DFT results

Q: What does DFT (LDA) give for ZnCdMg₂O₄ (P3m1)?
A: The calculated band gap is 0.96 eV.

Task: estimate the HSE06@PBE result for HgCd4Te5 (I-4).
Answer: calculated band gap 1.03 eV
As measured, HgCd4Te5 (alloy, F-43m) has a band gap of 1.05 eV (300 K, optical transmission).

Q: What does HSEsol give for Hf₂Cu₂RbCsN₄ (I-42m)?
A: The calculated band gap is 1.22 eV.

Task: estimate the HSE06@PBE result for HfZrSr₂O₆ (P4mm).
Answer: calculated band gap 5.32 eV

Task: estimate the DFT (LDA) result for MnS2 (Pa-3) (no spin).
Answer: calculated band gap 0.00 eV

Q: What does DFT (PBEsol) give for ZrTmSb (I4/mmm) (uniaxial [110] strain of +3.6%, laterally clamped)?
A: The calculated band gap is 0.00 eV.

Task: estimate the PBE+SOC result for ordered Zr₀.₅Ti₀.₅Si (P2₁/m).
Answer: calculated band gap 0.00 eV

Task: estimate the hybrid DFT (HSE06) result for In₂CuLiTe₄ (I-4) (under biaxial strain of +3% in the (001) plane).
Answer: calculated band gap 1.34 eV